PBEsol gives Ba₂TiTaO₆ (P4/mmm) (ε_biax = -1% in the (110) plane) an a of 5.704 Å, a lattice constant c of 4.004 Å, a ρ of 7.643 g/cm3, an average nearest-neighbor distance ⟨dNN⟩ of 2.169 Å, a shortest O–neighbor distance in the first coordination shell of 1.996 Å and a first-shell O bond distance (max.) of 2.049 Å.

PBE+U predicts that Rb2CoAs2O7 (P-421m) has a magnetic moment of 0.00 μB/atom.

PET-OMat-S (machine-learned potential) predicts that Pb2SeTe (P3m1) (remark: without LO-TO splitting) has a maximum zone-center phonon frequency (no LO-TO splitting) of 113 cm-1.

LDA predicts that trigonal tellurium (P3₂21) (remark: without LO-TO splitting) has a maximum zone-center phonon frequency (no LO-TO splitting) of 125 cm-1. Measurements on it find a highest zone-centre phonon of 141 cm⁻¹ (Raman at room temperature).

GW (G₀W₀@PBE) predicts that cubic BaTiO3 (Pm-3m) (+1.5% biaxial strain in the (110) plane) has a calculated bandgap energy of 2.86 eV. As measured, unstrained BaTiO3 (Pm-3m) has a band gap of 3.41 eV (thermal gap from high-temperature equilibrium conductivity (above 600 C), conductivity minimum vs PO2).

PBEsol predicts that MgO (Fm-3m) has a volume per atom of 9.4 Å3/atom. In the lab, it shows a volume of 9.34 Å³/atom (diffraction).

WC gives CdGa2SnO6 (P-6m2) a DOS near EF (about ±0.2 eV) of 0.102 states/eV per atom.

LAK predicts that SnC₇ (P-43m) (lattice parameters set to GeC₇ values) has a calculated minimum vertical band gap of 1.754 eV.

AM05 predicts that Mg₂HfSiO₆ (Cc) (remark: doubtful) has a hole effective mass (harmonic mean over directions) of 2.872 m0.

AM05 predicts that PdCu5Sn2 (Pm) (+1% uniaxial strain along [100]) has a DOS near EF (about ±0.2 eV) of 0.304 states/eV per atom.

r2SCAN gives laffittite (AgHgAsS₃) (ε_biax = -0.8% in the (010) plane) an a of 6.644 Å, a b-axis lattice constant of 11.42 Å, a lattice constant c of 7.781 Å, a ρ of 5.907 g/cm3, an average nearest-neighbor distance ⟨dNN⟩ of 2.343 Å and a shortest S–neighbor distance in the first coordination shell of 2.262 Å. Experiment gives AgHgAsS3 (Cc) a = 6.643, c = 7.732 Å (X-ray diffraction, on the paper's own axes). Experiment gives unstrained AgHgAsS3 (laffittite, Cc) a density of 6.11 g/cm³.

r2SCAN gives Ni₃ZnO₄ (Pm-3n) a formation enthalpy of -1.10 eV atom⁻¹.

GW (G₀W₀@PBE) predicts that LiNO3 (R-3c) (+2.25% uniaxial strain along [11-20]) has a calculated minimum vertical band gap of 7.078 eV.

PBE predicts that MnNi3 (P4/mmm) has a magnetic moment of 0.00 μB/atom. In the lab, MnNi3 (Cu3Au type (L1_2), Pm-3m) shows a saturation moment per atom of 1.02 μB.

PBEsol predicts that TiBiFe₂O₆ (R3) has a DOS near EF (about ±0.2 eV) of 0.779 states/eV per atom, a spin polarization ratio near the Fermi energy of 17.95 % and a maximum local spin moment of 3.540 μB.

PBEsol predicts that Nb₂VCN₂ (P-3m1) has a calculated bandgap energy of 0.00 eV.

PBE gives HfZrNbN₃ (P3m1) a volume per atom of 11.5 Å3/atom.

r2SCAN gives HfSn₃Se₈ (Cmmm) (at 1.5 GPa) a volume per atom of 25.4 Å3/atom.

revPBE gives BST 50/50 (P4mm) a calculated bandgap energy of 1.84 eV. In the lab, Ba0.5Sr0.5TiO3 (alloy, Pm-3m) shows an optical gap of 3.96 eV (film).

PBE predicts that ordered Hf₀.₅Zr₀.₅O₂ (P-4m2) (uniaxial strain ∥ [001]: +0.8%) has a mean transverse strain ε_trans of -0.075 %.

r2SCAN predicts that a two-dimensional (2D) nanosheet of InSbSeTe₂ (+6% equibiaxial in-plane strain) (remark: doubtful) has an electron affinity (EA) of 5.25 eV.

HSE06 gives GeSn₃Zn₂O₆ (P4mm) a calculated minimum vertical band gap of 2.577 eV.

PBEsol gives ordered Ta₀.₅Nb₀.₅N (P-6m2) (ordering with P-6m2 symmetry, 50% of pairs unlike) a ρ of 12.02 g/cm3 and an average nearest-neighbor distance ⟨dNN⟩ of 2.192 Å.

PBE gives Sc₈AlInN₁₀ (R-3m) (at 9 GPa) a volume change of -4.071 %.